DFT results

vdW-DF-C09 gives WMnNiAl [F-43m] a volume of 12.6 Å3/atom. PBEsol+D3(BJ) predicts that In2AlBN4 [I-4] (+1% uniaxial strain along [110]) has a volume of 11.1 Å3/atom. PET-MAD-S 1.6 (machine-learned potential) gives Cd₃Hg₃Se₂S₄ [Cm] a volume of 26.9 Å3/atom. MACE-MPA-0 (machine-learned potential) gives Mg₂Cd₃S₄Se [R3m] (-1.5% isotropic strain within the (10-10) plane) a volume of 25.5 Å3/atom. PET-MAD-S 1.6 (machine-learned potential) predicts that wurtzite GaN [P63mc] (+1% biaxial strain in the (10-10) plane) has a volume of 11.5 Å3/atom. Experimentally, unstrained GaN (P63mc) has a volume of 11.52 Å³/atom (diffraction). r²SCAN predicts that Ba2Al [I4/mmm] has a volume of 45.7 Å3/atom. r²SCAN gives Li₂Ga₂SeTe₃ [C2] a volume of 28.3 Å3/atom. HSE predicts that K2GaScO4 [P2/m] has a volume of 12.9 Å3/atom. BEEF-vdW gives Sc3NiGa3Ge2 [P-62m] a volume of 17.3 Å3/atom. BEEF-vdW gives YPdMgGe2 [I-4m2] a volume of 19.4 Å3/atom. PET-MAD-S 1.6 (machine-learned potential) gives SnHg2TeSSe [P21] a volume of 32.0 Å3/atom. PET-MAD-S 1.6 (machine-learned potential) gives Cs₃TaSe₂Po₂ [Fmm2] a volume of 45.7 Å3/atom. GGA-PBEsol predicts that SrBi₂TiO₆ [R3] (at 4 GPa) has a volume of 14.0 Å3/atom. HSE predicts that CaAu₂Ge₂ [I4/mmm] has a volume of 20.5 Å3/atom. Experimentally, CaAu2Ge2 (I4/mmm) has a volume of 20.08 Å³/atom (diffraction). HSE predicts that Zr₂CoGe [P2₁/m] has a volume of 17.6 Å3/atom. r²SCAN gives HfSnO₄ [I4₁/amd] a volume of 13.0 Å3/atom.